Calculated properties

formula & space group & method & remark & mean atomic volume [A^3/atom] & experiment \\
\hline
Mn5Si3-type Zr$_{5}$Si$_{3}$ & P6$_{3}$/mcm & r²SCAN0 & - & 19.1 & volume = 18.71 Å³/atom (diffraction) \\
Ba$_{3}$Bi$_{2}$TeO$_{9}$ & P-3c1 & revPBE & - & 17.4 & volume = 16.41 Å³/atom (diffraction) \\
monoclinic Sm$_{2}$O$_{3}$ & - & GGA-PBE & - & 15.2 & volume = 14.97 Å³/atom (diffraction) \\
SbTeI & C2/m & vdW-DF-cx & - & 34.3 & volume = 34.63 Å³/atom (diffraction) \\
defect chalcopyrite ZnGa$_{2}$Se$_{4}$ & - & r²SCAN+D3 & - & 23.7 & - \\
InAlP2 & I-42d & BLYP & - & 24.4 & - \\
zinc-blende GaSb & F-43m & BEEF-vdW & - & 30.8 & - \\
Na$_{2}$Ti$_{2}$As$_{2}$O & I4/mmm & B3LYP & - & 18.4 & - \\
B$_{6}$P & R-3m & RPBE & - & 8.9 & - \\
Cs$_{3}$Nb$_{2}$AsSe$_{11}$ & Cc & rVV10 & - & 31.8 & volume = 31.08 Å³/atom (diffraction) \\
K2CuIn3Se6 & C2/c & GGA-PBE & - & 31.0 & volume = 28.88 Å³/atom (293 K, diffraction) \\
Ag$_{2}$In$_{2}$GeSe$_{6}$ & Cc & PBE+D3 & - & 25.7 & volume = 25.76 Å³/atom (diffraction) \\
YCu & Pm-3m & rev-vdW-DF2 & - & 20.6 & - \\
SrSn$_{2}$Se$_{4}$ & Fdd2 & r²SCAN+D4 & it relaxed far from the starting structure & 30.5 & volume = 28.99 Å³/atom (293 K, diffraction) \\
rock-salt ZrC & - & GGA-PBE & - & 13.1 & volume = 12.98 Å³/atom (298 K, diffraction) \\
L10 TiAl & - & r²SCAN & - & 16.1 & - \\
D8m Mo$_{5}$Si$_{3}$ & - & GGA-PBEsol & - & 14.0 & volume = 14.17 Å³/atom (diffraction) \\
blue bronze K$_{3}$Mo$_{10}$O$_{30}$ & - & BLYP & - & 15.7 & volume = 14.08 Å³/atom (diffraction) \\
Fe3Al2Si4 & Cmcm & MACE-MPA-0 (a learned potential that was trained on PBE), at its own relaxed structure and not DFT's & - & 12.2 & volume = 12.81 Å³/atom (293 K, diffraction) \\
PbCu$_{2}$O$_{2}$ & C2/c & rev-vdW-DF2 & - & 15.2 & volume = 15.08 Å³/atom (diffraction) \\
Zn$_{3}$In$_{2}$S$_{6}$ & P3m1 & vdW-DF2 & - & 24.0 & volume = 22.29 Å³/atom (diffraction) \\
PrFe$_{4}$P$_{12}$ & Im-3 & vdW-DF3-opt2 & - & 14.0 & volume = 14.03 Å³/atom (diffraction) \\
Cs$_{2}$CdGe$_{3}$Se$_{8}$ & P2$_{1}$2$_{1}$2$_{1}$ & HSE06+D3 & - & 29.6 & volume = 31.10 Å³/atom (293 K, diffraction) \\
Heusler Pd$_{2}$MnSn & - & MS2 & - & 16.2 & volume = 16.25 Å³/atom (diffraction) \\
Ni31Si12 & P321 & r²SCAN+rVV10 & - & 10.6 & volume = 11.01 Å³/atom (diffraction) \\
EuIrGe$_{3}$ & I4mm & r²SCAN & - & 19.7 & - \\
Ba2ZnSi2O7 & C2/c & revPBE & - & 15.8 & volume = 14.81 Å³/atom (293 K, diffraction) \\
Ba2GaSe4 & P21/c & GGA-PBE & - & 31.6 & - \\
tetragonal CsPb2Br5 & I4/mcm & r²SCAN+D4 & - & 34.4 & - \\
B32 LiAl & - & BEEF-vdW & - & 15.8 & - \\
TlBiS$_{2}$ & R-3m & r²SCAN+rVV10 & - & 26.8 & volume = 26.59 Å³/atom (295 K, diffraction) \\
K2SiO3 & P21/c & GGA-PBEsol & - & 16.6 & volume = 16.80 Å³/atom (diffraction) \\